Simulation summary

Y2PdAg (Fm-3m), same cell size and shape as Sc2PdAg by DFT-r2SCAN => average nearest-neighbor distance 2.906 Å, ⟨d_NN⟩ (Y site, 8-fold coordination) 2.906 Å
SiGa (I-4m2) by DFT-PBEsol => enthalpy of formation 0.2 eV/atom
Ba2PtNiS6 (Fm-3m) by DFT-PBEsol => volume per atom 20 Å^3/atom
MnCN2 (P6_3/mmc) by DFT-PBEsol (remark: not the ground state) => compression modulus 84 GPa
ZnAl2Se4 (R-3m) by DFT (LDA) => conduction-band effective mass 0.14 m0
NiTaF6 (C2/m) by rev-vdW-DF2 => enthalpy of formation -2.7 eV/atom
Mn2Ni4PtPd (Pmmm), (001) biaxial strain, ε = +2.25% by MACE-MPA-0 (machine-learned potential) => elastic strain energy 9.063 meV/atom, mean biaxial stress (tension positive) 4.823 GPa
C4Cl6 (R-3m), under 4.5 GPa pressure by r2SCAN+D4 => calculated minimum direct band gap 3.945 eV
Mn5Ni7 (Cmmm) by DFT-r2SCAN => volume per atom 12 Å^3/atom
TlSnGaF6 (P3) by rev-vdW-DF2 => volumetric mass density 5.738 g/cc, average nearest-neighbor distance 2.054 Å, unit-cell parameter a 5.753 Å, unit cell dimension c 5.117 Å, ⟨d_NN⟩ (Tl site, 9-fold coordination) 2.934 Å
MgZnLa2Ge2 (Immm) by DFT-PBEsol => N(E) within ~0.2 eV of E_F 0.552 states/eV per atom, G_Hill 39.26 GPa, Hill-averaged Young's modulus 97.09 GPa, VRH Poisson's ratio 0.236, v_L (polycrystal) 4.318 km/s, transverse sound velocity v_t of the polycrystalline aggregate 2.537 km/s
MnSi2 (P4/mmm) by DFT-r2SCAN (remark: without LO-TO splitting) => highest Γ-point phonon frequency 473 cm-1
CsCu2Br3 (Cmcm) by DFT (LDA) => calculated minimum direct band gap 1.740 eV; vs observed: optical gap 3.89 eV (powder, photoluminescence excitation peak at room temperature)
Ga7AlTe2Se6 (P3m1) by r2SCAN+D3(BJ) => unit-cell parameter a 3.836 Å, unit cell dimension c 32.55 Å, volumetric mass density 4.980 g/cc, average nearest-neighbor distance 2.474 Å, minimum first-shell distance around Te 2.600 Å, distance from Te to its farthest first-shell neighbor 2.602 Å
orthorhombic CdP2, under 3 GPa pressure by DFT-HSE06 => volume per atom 22 Å^3/atom; vs observed: CdP2 (Pna21) at ambient pressure: volume 23.07 Å³/atom (diffraction)
C28H30O2S2 (P-1), under 3 GPa pressure by rVV10 (remark: doubtful: the cell isn't fully relaxed) => lowest optical phonon frequency at Γ (imaginary shown as negative) 49.74 cm-1
rock salt YN (Fm-3m), (110) biaxial strain, ε = +0.8% by rSCAN => calculated band gap 0.5 eV; vs observed: unstrained YN (Fm-3m): band gap 1.5 eV
La2Cu2Au3 (C2/m), under 3 GPa pressure by DFT (LDA) => N(E) within ~0.2 eV of E_F 0.577 states/eV per atom
Ir2Cu2Al3 (I4mm) by PET-OMat-S (machine-learned potential) => lowest optical phonon frequency at Γ (imaginary shown as negative) 76.97 cm-1
HfPtSe2Te2 (P3m1) by DFT-r2SCAN (remark: doubtful: the gap is so narrow that the bands may be crossed or inverted) => calculated band gap 0.1 eV
Ge3Se4 (C2/m) by DFT-r2SCAN => N(E) within ~0.2 eV of E_F 0.345 states/eV per atom
HfO3 (Cmcm), +1% biaxial strain in the (010) plane, other dimensions held by rev-vdW-DF2 => conduction-band effective mass 1.04 m0
AgTlO2 (R-3m) by DFT-r2SCAN => volumetric mass density 8.758 g/cc, average nearest-neighbor distance 2.122 Å, unit-cell parameter a 3.431 Å, unit cell dimension c 19.20 Å, ⟨d_NN⟩ (Tl site, 6-fold coordination) 2.282 Å; vs observed: a = 3.568, c = 18.818 Å (3-layer polytype, powder)
MoPd8 (I4/mmm) by r2SCAN+SOC (remark: doubtful: the average over energy may be far from the value at the Fermi level itself, and can even change the other way) => N(E) within ~0.2 eV of E_F 0.788 states/eV per atom